First-principles data

crystal	symmetry	case	measured	method	remark	result
famatinite Cu3SbS4	I-42m, No. 121	+0.8% biaxial strain in the (100) plane	unstrained Cu3SbS4 (I-42m): volume 19.55 Å³/atom (diffraction)	DFT (r2SCAN)	-	average volume per atom 19 Å³ per atom
SrPdRhGe2	I-4m2, No. 119	on the lattice of CaPdRhGe2	-	LAK	-	calculated E_g 0.0 eV
Fe5Al4Si	P4/mmm, No. 123	-1.5% biaxial strain in the (110) plane	-	optB86b-vdW	-	net magnetization 0.2 Bohr magnetons per atom
Ba2CN2BrCl	Cm	-	-	SG4	-	static dielectric constant κ 8
BaHfAs2O8	C2/m	-	-	DFT (r2SCAN)	-	average volume per atom 16 Å³ per atom
LaY4Au	P4/mmm, No. 123	-	-	SevenNet-0 (machine-learned potential)	-	lowest q = 0 optical phonon frequency ν_opt (minus sign if imaginary) 27.28 1/cm
Sc2Co3Ga	R-3m	-	-	DFT (r2SCAN)	-	E_form -0.3 eV per atom
Ba2ZrTiN4	P4mm, No. 99	+1.2% biaxial strain in the (001) plane	-	hybrid DFT (HSE06)	-	calculated direct band gap 1.952 eV; elastic strain energy 3.289 meV per atom; avg. in-plane stress (+ = tension) 2.585 GPa
Hf4PdHg	P4/mmm, No. 123	-	-	PBEsol+DMFT	-	largest paramagnetic-state d-shell local moment at long times 0.013 μ_B; largest instantaneous d-electron local moment 0.794 μ_B; quasiparticle mass renormalization 1.004
HgZn4STe4	R3m	-0.5% uniaxial strain along [1-100]	-	Stillinger-Weber (force field)	-	lowest q = 0 optical phonon frequency ν_opt (minus sign if imaginary) 30.34 1/cm
RhZn2Al6	P-62m, No. 189	-	-	hybrid DFT (HSE06)	-	Voigt–Reuss–Hill shear modulus 35.13 GPa; aggregate Young's modulus Y (VRH) 93.30 GPa; elastic tensor component C11 202.7 GPa; elastic tensor component C12 69.69 GPa; elastic tensor component C13 56.49 GPa; elastic tensor component C33 98.40 GPa
TiFeIrZn	F-43m	-	-	PBEsol+SOC	-	calculated E_g 0.0 eV
BaPbGe2O6	Fm-3m	-	-	hybrid DFT (HSE06)	-	effective mass of electrons 0.16 mₑ
NiO2F2	P-1, No. 2	-	-	rVV10	without LO-TO splitting	highest-frequency Γ mode without LO–TO splitting 1184 1/cm
GaAl7Sb8	P3m1, No. 156	-	-	r2SCAN0	-	calculated E_g 2.1 eV
YClBr2	C2/m, No. 12	-	-	rVV10	-	lowest q = 0 optical phonon frequency ν_opt (minus sign if imaginary) 40.58 1/cm
CdHgSe2	P3m1	4 + 4 superlattice	-	TASK	-	calculated E_g 0.4 eV
SrO2	P42/mnm, No. 136	-	-	HSE06+BSE	-	binding energy of the first direct exciton 2.878 eV
LaZnSbN	R3m	-	-	hybrid DFT (HSE06)	without LO-TO splitting	highest-frequency Γ mode without LO–TO splitting 572 1/cm
t-ZrO2	-	+3% uniaxial strain along [100]	unstrained ZrO2 (tetragonal, P42/nmc): a = 3.578, c = 5.162 Å, density 6.1 g/cm³ (theoretical density)	DFT (r2SCAN)	-	lattice parameter c 5.216 Å; density 5.967 g/cc; average nearest-neighbor distance 2.076 Å; minimum first-shell distance around Zr 2.061 Å; d_max from Zr to its first coordination shell 2.107 Å; mean strain normal to the load axis -0.930 %
MgHg4Se5	I-4, No. 82	-	-	GW (G0W0@HSE06)	-	calculated direct band gap 0.685 eV
Hf2TiTe6	P-3m1, No. 164	-	-	rVV10	-	elastic tensor component C33 43.55 GPa; elastic tensor component C44 14.71 GPa; polycrystalline Poisson's ratio ν (Hill average) 0.237
Ti2Ru2C3	C2/m, No. 12	-	-	DFT (PBEsol)	-	average volume per atom 11 Å³ per atom
rhombohedral LaFeO3	-	at 7.5 GPa	LaFeO3 (orthorhombic perovskite, Pnma) at ambient pressure: ordered moment 4.4 μB (for Fe, neutron diffraction)	PBEsol+SOC	-	density of states within about 0.2 eV of the Fermi energy 0.608 states/eV per atom; largest local magnetic moment (spin contribution) 2.803 μ_B; maximum magnitude of the site-projected orbital moment 0.062 μ_B